Simulation summary

Calculations on Ni<sub>12</sub>Si<sub>3</sub>As [No. 229] with r²SCAN yield a calculated band gap of 0.00 eV. With HSE, we obtain for Mn<sub>2</sub>Nd<sub>2</sub>Ca<sub>2</sub>O<sub>9</sub> [No. 14] (remark: 4f levels left out) a calculated band gap of 3.99 eV. Calculations on Y<sub>8</sub>SiTe<sub>7</sub>Br<sub>2</sub> [No. 2] with HSE yield a calculated band gap of 0.00 eV. With HSE, we obtain for InLuBa<sub>2</sub>Te<sub>5</sub> [No. 36] a calculated band gap of 1.43 eV. As measured, GaO(OH) (Pnma) has a band gap of 4.9 eV (nanostructure, UV-vis absorption). With HSE06+D3, we obtain for α-GaO(OH) [Pnma] a calculated band gap of 5.67 eV. Calculations on Au<sub>4</sub>KCs<sub>3</sub> [No. 123] (start: r²SCAN) with GW (G0W0@r2SCAN) yield a calculated band gap of 1.51 eV. Calculations on Sr<sub>19</sub>O<sub>20</sub> [No. 85] with HSE yield a calculated band gap of 4.24 eV. Calculations on TaZnLaBaO<sub>6</sub> [No. 7] with HSE yield a calculated band gap of 5.58 eV. With HSE, we obtain for Zr<sub>8</sub>Hf<sub>7</sub>BiO<sub>32</sub> [No. 35] a calculated band gap of 2.18 eV. As measured, HfS2 (P-3m1) has a band gap of 2.0 eV (indirect). With G0W0 with spin-orbit coupling, we obtain for HfS2 [Fd-3m] a calculated band gap of 1.68 eV. With HSE, we obtain for CrMgO<sub>4</sub> [No. 12] a calculated band gap of 3.78 eV. With HSE, we obtain for Rb<sub>3</sub>TeF [No. 221] a calculated band gap of 3.15 eV.